Calculated properties

formula, space group, system, functional, result, experimental value
Bi3SbTe4Se2, -, 2D sheet, PBEsol, mean nearest-neighbor separation 2.926 Å; vertical height h between the lowest and highest atoms 7.592 Å; unit cell dimension a 4.244 Å; b 7.344 Å; mean interatomic distance between tellurium and its 3 nearest neighbouring atoms 3.102 Å; mean interatomic distance between selenium and its 3 nearest neighbouring atoms 2.847 Å, -
α-Sn, Fd-3m, -, PBEsol, B0 42 GPa, bulk modulus 43 GPa (diamond cubic (alpha))
Ca2NI(11-20), R-3m, 7.5-Å-thick slab, r2SCAN, theoretical minimum vertical band gap 1.722 eV, -
tetragonal SrTiO3, I4/mcm, -, PBEsol, unit cell dimension a 5.489 Å; length of lattice vector c 7.814 Å; theoretical density 5.177 g/cm³; mean nearest-neighbor separation 2.085 Å; shortest interatomic distance 1.951 Å, "a = 5.507, c = 7.796 Å (50 K); SrTiO3 (Pm-3m): density 5.12 g/cm³ (293 K)"
D023 ZrAl3, I4/mmm, "neutral C interstitial, 40-atom cell", r²SCAN+D3(BJ)-ATM, D(E) averaged from about 0.4 eV below to about 0.4 eV above EF 0.260 states/eV per atom, -
GaLiAsI, R3m, -, PBE+D3, theoretical band gap 0.67 eV, -
PtSnZr2S8, C2/m, "2D sheet, 1L nanosheet", HSE06, E_vac − E_VBM 6.90 eV, -
2H-WTe2, P63/mmc, "sheet, 2 layers", HSE06@PBE, E_vac − E_VBM 4.78 eV, -